DFT results

Experimentally, Ga0.25Al0.75N (alloy, P63mc) has a band gap of 5.2 eV (film, doped, 295 K, photoluminescence). DFT (PBEsol) gives ordered Ga0.25Al0.75N [P1] (Cm-type order, 42% pairs of dissimilar atoms) a calculated energy band gap of 3.46 eV.

As measured, ZnSe0.5Te0.5 (alloy, F-43m) has a band gap of 2.3 eV. DFT (PBEsol) gives ordered ZnSe0.5Te0.5 [P2] a calculated energy band gap of 0.43 eV.

DFT (PBE) gives ordered Hf0.5Zr0.5O2 [P-4m2] (under biaxial strain of -3% in the (001) plane) a calculated energy band gap of 4.58 eV.

HSEsol predicts that TiCr3N4 [Pm-3m] (remark: not the ground state) has a calculated energy band gap of 0.00 eV.

HSE06@PBE gives ordered Sn0.5Si0.5O2 [P2_1] a calculated energy band gap of 4.50 eV.

DFT (PBE) gives ordered Ta0.5Nb0.5As0.5P0.5 [Imm2] (under biaxial strain of +0.8% in the (001) plane) a calculated energy band gap of 0.00 eV.

DFT-LDA predicts that TiAlCo4 [F-43m] has a calculated energy band gap of 0.00 eV.

In experiments on Si0.5Ge0.5 (alloy, amorphous), the optical gap is 1.45 eV (film, hydrogenated a-Si,Ge:H, about 50 at.% Ge, glow discharge, Tauc plot). DFT (r2SCAN) gives ordered Si0.5Ge0.5 [P-6m2] a calculated energy band gap of 0.55 eV.

DFT (r2SCAN) gives Sc2AlGa3P6 [Cm] (at 1.5 GPa) a calculated energy band gap of 0.00 eV.

DFT (PBE) predicts that HgHfNSb [P3m1] has a calculated energy band gap of 0.00 eV.

revTPSS gives AuScZn2 [Fm-3m] a calculated energy band gap of 0.00 eV.

DFT (PBEsol) predicts that TiNbO4 [I-4m2] (under biaxial strain of +3.6% in the (001) plane) has a calculated energy band gap of 0.00 eV.

Measurements on unstrained ZnIn2S4 (phase not stated) find a band gap of 2.3 eV. DFT (PBEsol) predicts that ZnIn2S4 [I41/amd] (on the lattice of ZnMn2S4) has a calculated energy band gap of 1.49 eV.

DFT-LDA gives SbB5P6 [P-62m] (pressurized to 2 GPa) a calculated energy band gap of 0.00 eV.

DFT (PBEsol) predicts that ordered Mg2Ge0.5Si0.5O4 [P3m1] (uniaxially strained by -1.6% along [0001]) has a calculated energy band gap of 4.01 eV.

DFT-LDA predicts that NbMo2S3Se3 [P3m1] (under biaxial strain of +2.25% in the (0001) plane) has a calculated energy band gap of 0.00 eV.

B3LYP gives ordered Sn0.75Ge0.25O [Cm] (pressurized to 1 GPa) a calculated energy band gap of 2.60 eV.

HSE06@PBE predicts that InGa4AlN6 [P3m1] has a calculated energy band gap of 2.19 eV.

hybrid DFT (HSE06) predicts that NaBiTe2 [I4_1/amd] (+4.5% [110]/[001] shear strain) (remark: doubtful: the cells may differ in a second way, such as a distortion that only some of them made, so their differences needn't come from the stated change) has a calculated energy band gap of 0.96 eV.

TPSS gives Li6BiAsO8 [P2] a calculated energy band gap of 2.16 eV.

Experimentally, GaAlO3 (alloy, R-3c) has a band gap of 6.45 eV (film, XPS energy-loss onset). DFT (PBE) gives GaAlO3 [R32] (on the lattice of InAlO3) a calculated energy band gap of 2.21 eV.

DFT (r2SCAN) predicts that Al4SnO8 [C2/m] (+1.5% biaxial strain in the (001) plane, other dimensions held) has a calculated energy band gap of 4.08 eV.

Experimentally, unstrained AgAlO2 (Pna21) has a band gap of 2.83 eV. HSE06@PBE predicts that orthorhombic silver aluminate (under biaxial strain of +1.2% in the (010) plane) has a calculated energy band gap of 2.38 eV.

GW (G₀W₀@PBEsol) gives KLaTi2O6 [P4/mmm] (starting from the Amm2 structure) a calculated energy band gap of 3.41 eV.

HSE06@PBE gives rhombohedral potassium niobate [R3m] (+2% uniaxial deformation along [11-20], cell otherwise fixed) a calculated energy band gap of 4.05 eV.

PW91 predicts that Ti8CN3 [C222] (under biaxial strain of +3% in the (001) plane) has a calculated energy band gap of 0.00 eV.

HSE06@PBE gives antifluorite Li2Te [Fm-3m] (-3% uniaxial strain along [001]) a calculated energy band gap of 2.91 eV.

In experiments on unstrained LiBO2 (P21/c), the optical gap is 7.56 eV (vacuum-UV transmission cutoff). GLLB-SC predicts that monoclinic lithium metaborate ((001) in-plane biaxial strain of -1.5%, no out-of-plane cell relaxation) has a calculated energy band gap of 9.78 eV.

revPBE gives PtCo3GeSi3 [R3] (pressurized to 7.5 GPa) a calculated energy band gap of 0.00 eV.

rev-vdW-DF2 predicts that NbSi3C2Ge2 [Amm2] (pressurized to 2.5 GPa) has a calculated energy band gap of 0.00 eV.

WC predicts that Au2AlSn [P-6m2] (uniaxially strained by -1.5% along [0001]) has a calculated energy band gap of 0.00 eV.

DFT (PBEsol) predicts that In2Al2S5O [C2] has a calculated energy band gap of 0.73 eV.